DFT results

ScIrPdB2 in I-4m2 / PBEsol / elastic modulus C33 384.5 GPa / elastic modulus C44 126.9 GPa / Voigt-Reuss-Hill Poisson ratio ν_VRH 0.264 / polycrystalline longitudinal elastic wave velocity vl 6.374 km/s / vt (polycrystal) 3.611 km/s / Debye temperature derived from elastic moduli 521.7 K
BiAlCl6 in R-3 / vdW-DF-cx / elastic modulus C33 63.22 GPa / elastic modulus C44 28.77 GPa / Voigt-Reuss-Hill Poisson ratio ν_VRH 0.263 / polycrystalline longitudinal elastic wave velocity vl 4.087 km/s / vt (polycrystal) 2.318 km/s / Debye temperature derived from elastic moduli 266.3 K
Ca₃AsBrCl₂ in P4/mmm, no. 123 / BLYP / elastic modulus C33 80.06 GPa / elastic modulus C44 19.47 GPa / Voigt-Reuss-Hill Poisson ratio ν_VRH 0.226 / polycrystalline longitudinal elastic wave velocity vl 4.875 km/s / vt (polycrystal) 2.900 km/s / Debye temperature derived from elastic moduli 308.2 K
Ga2BP2As in I-4m2, on the lattice of Al2BP2As / PBEsol / elastic modulus C33 173.5 GPa / elastic modulus C44 69.28 GPa / Voigt-Reuss-Hill Poisson ratio ν_VRH 0.231 / polycrystalline longitudinal elastic wave velocity vl 6.245 km/s / vt (polycrystal) 3.694 km/s / Debye temperature derived from elastic moduli 465.3 K
Ca-Tl-Bi compound CaTl₂Bi₂ in P6₃/mmc, no. 194 / HSE06 / elastic modulus C33 46.44 GPa / elastic modulus C44 11.53 GPa / Voigt-Reuss-Hill Poisson ratio ν_VRH 0.303 / polycrystalline longitudinal elastic wave velocity vl 2.430 km/s / vt (polycrystal) 1.292 km/s / Debye temperature derived from elastic moduli 129.7 K
Hf₂Si (hafnium silicide) in I4/mcm, no. 140 / r2SCAN / elastic modulus C33 285.7 GPa / elastic modulus C44 129.3 GPa / Voigt-Reuss-Hill Poisson ratio ν_VRH 0.203 / polycrystalline longitudinal elastic wave velocity vl 5.049 km/s / vt (polycrystal) 3.082 km/s / Debye temperature derived from elastic moduli 382.9 K
Ta-W-Ru compound Ta₅W₄Ru in P4/mmm, no. 123 / PBEsol / elastic modulus C33 432.4 GPa / elastic modulus C44 86.69 GPa / Voigt-Reuss-Hill Poisson ratio ν_VRH 0.337 / polycrystalline longitudinal elastic wave velocity vl 4.739 km/s / vt (polycrystal) 2.348 km/s / Debye temperature derived from elastic moduli 309.4 K
Hf-Mo compound Hf₄Mo₃ in R3̄m, no. 166, at the lattice parameters of Nb₄Mo₃ / r2SCAN / elastic modulus C33 257.1 GPa / elastic modulus C44 55.42 GPa / Voigt-Reuss-Hill Poisson ratio ν_VRH 0.394 / polycrystalline longitudinal elastic wave velocity vl 4.497 km/s / vt (polycrystal) 1.880 km/s / Debye temperature derived from elastic moduli 247.2 K
Hf-Mo-Ni compound Hf₅MoNi₄ in P4/mmm, no. 123, at the lattice parameters of Hf₅MoRu₄ / PBEsol / elastic modulus C33 184.3 GPa / elastic modulus C44 42.74 GPa / Voigt-Reuss-Hill Poisson ratio ν_VRH 0.352 / polycrystalline longitudinal elastic wave velocity vl 3.976 km/s / vt (polycrystal) 1.899 km/s / Debye temperature derived from elastic moduli 248.5 K
Fe₂Al₂Si (iron aluminum silicide) in P3̄m1, no. 164 / PBEsol / elastic modulus C33 319.4 GPa / elastic modulus C44 90.12 GPa / Voigt-Reuss-Hill Poisson ratio ν_VRH 0.296 / polycrystalline longitudinal elastic wave velocity vl 7.455 km/s / vt (polycrystal) 4.010 km/s / Debye temperature derived from elastic moduli 568.5 K
RbCdBiBr₆ (rubidium cadmium bismuth bromide) in P312, no. 149, at the lattice parameters of CsCdBiBr₆ / r2SCAN / elastic modulus C33 8.36 GPa / elastic modulus C44 3.02 GPa / Voigt-Reuss-Hill Poisson ratio ν_VRH 0.301 / polycrystalline longitudinal elastic wave velocity vl 1.881 km/s / vt (polycrystal) 1.004 km/s / Debye temperature derived from elastic moduli 96.09 K
Sc₃SnO₂ (scandium tin oxide) in P6₃/mmc, no. 194 / HSE06 / elastic modulus C33 222.0 GPa / elastic modulus C44 84.85 GPa / Voigt-Reuss-Hill Poisson ratio ν_VRH 0.233 / polycrystalline longitudinal elastic wave velocity vl 6.657 km/s / vt (polycrystal) 3.929 km/s / Debye temperature derived from elastic moduli 529.9 K
Ba₂Mg₂AsSbF₂ in P4mm, no. 99 / PBEsol / elastic modulus C33 54.72 GPa / elastic modulus C44 29.94 GPa / Voigt-Reuss-Hill Poisson ratio ν_VRH 0.251 / polycrystalline longitudinal elastic wave velocity vl 4.084 km/s / vt (polycrystal) 2.354 km/s / Debye temperature derived from elastic moduli 270.3 K
Al-Pt-Pd compound Al₅PtPd₂ in I4/mmm, no. 139 / optPBE-vdW / elastic modulus C33 145.4 GPa / elastic modulus C44 49.34 GPa / Voigt-Reuss-Hill Poisson ratio ν_VRH 0.332 / polycrystalline longitudinal elastic wave velocity vl 5.058 km/s / vt (polycrystal) 2.536 km/s / Debye temperature derived from elastic moduli 343.0 K
Na₂ThSb₂ (sodium thorium antimonide) in P3̄m1, no. 164 / r2SCAN / elastic modulus C33 52.78 GPa / elastic modulus C44 22.47 GPa / Voigt-Reuss-Hill Poisson ratio ν_VRH 0.256 / polycrystalline longitudinal elastic wave velocity vl 3.507 km/s / vt (polycrystal) 2.009 km/s / Debye temperature derived from elastic moduli 209.8 K
Au3GaTe4 in I-42m / r2SCAN / elastic modulus C33 71.24 GPa / elastic modulus C44 18.23 GPa / Voigt-Reuss-Hill Poisson ratio ν_VRH 0.406
Ba-Ag-Pb compound BaAgPb₆ in P4/mmm, no. 123 / PBEsol / elastic modulus C33 62.49 GPa / elastic modulus C44 3.01 GPa / Voigt-Reuss-Hill Poisson ratio ν_VRH 0.421 / polycrystalline longitudinal elastic wave velocity vl 2.291 km/s / vt (polycrystal) 0.848 km/s / Debye temperature derived from elastic moduli 89.84 K
chalcopyrite CuInTe₂ / r2SCAN / elastic modulus C33 67.19 GPa / elastic modulus C44 29.62 GPa / Voigt-Reuss-Hill Poisson ratio ν_VRH 0.308 / polycrystalline longitudinal elastic wave velocity vl 3.627 km/s / vt (polycrystal) 1.911 km/s / Debye temperature derived from elastic moduli 204.0 K; vs experimental value: Poisson's ratio = 0.313, longitudinal speed of sound = 3.516 km/s (polycrystal, 295 K, ultrasonic pulse-echo), transverse speed of sound = 1.853 km/s (polycrystal, 295 K, ultrasonic pulse-echo), Debye temperature = 195 K (chalcopyrite)
ZnSe (zinc selenide) in P3̄m1, no. 164 / rev-vdW-DF2 / elastic modulus C33 29.45 GPa / elastic modulus C44 5.21 GPa / Voigt-Reuss-Hill Poisson ratio ν_VRH 0.297; vs experimental value: ZnSe (zinc blende, F-43m): Poisson's ratio = 0.28
Rb₂NaTa₃O₉ (rubidium sodium tantalum oxide) in P3̄m1, no. 164, at the lattice parameters of K₂NaTa₃O₉ / PBEsol / elastic modulus C33 352.2 GPa / elastic modulus C44 160.0 GPa / Voigt-Reuss-Hill Poisson ratio ν_VRH 0.252 / polycrystalline longitudinal elastic wave velocity vl 7.139 km/s / vt (polycrystal) 4.109 km/s / Debye temperature derived from elastic moduli 584.2 K
Cs2CeBr6 in P-3m1, on the lattice of Cs2CeCl6 / SG4 / elastic modulus C33 34.75 GPa / elastic modulus C44 7.65 GPa / Voigt-Reuss-Hill Poisson ratio ν_VRH 0.306 / polycrystalline longitudinal elastic wave velocity vl 2.637 km/s / vt (polycrystal) 1.394 km/s / Debye temperature derived from elastic moduli 144.3 K
InAlPSb in P-4m2, on the lattice of GaAlPSb / PBEsol / elastic modulus C33 113.3 GPa / elastic modulus C44 6.29 GPa / Voigt-Reuss-Hill Poisson ratio ν_VRH 0.429 / polycrystalline longitudinal elastic wave velocity vl 4.705 km/s / vt (polycrystal) 1.661 km/s / Debye temperature derived from elastic moduli 193.9 K
GdCuO₂ (gadolinium copper oxide) in R3̄m, no. 166 / r2SCAN / elastic modulus C33 262.9 GPa / elastic modulus C44 10.63 GPa / max. atomic spin moment ms 6.741 Bohr magnetons / Voigt-Reuss-Hill Poisson ratio ν_VRH 0.387
Mg-Pd-Sn compound MgPd₅Sn in P4/mmm, no. 123 / rVV10 / elastic modulus C33 145.2 GPa / elastic modulus C44 58.03 GPa / Voigt-Reuss-Hill Poisson ratio ν_VRH 0.360 / polycrystalline longitudinal elastic wave velocity vl 4.318 km/s / vt (polycrystal) 2.020 km/s / Debye temperature derived from elastic moduli 259.7 K